PBE0 predicts that orthorhombic O₂₀P₅Rb₃Ti₃ (Pca2₁) has a calculated least direct gap of 5.22 eV. As measured, it has a band gap of 3.54 eV (orthorhombic, UV-Vis diffuse reflectance).
HISS predicts that orthorhombic lanthanum indium oxide (on the r2SCAN structure) has a calculated least direct gap of 5.19 eV.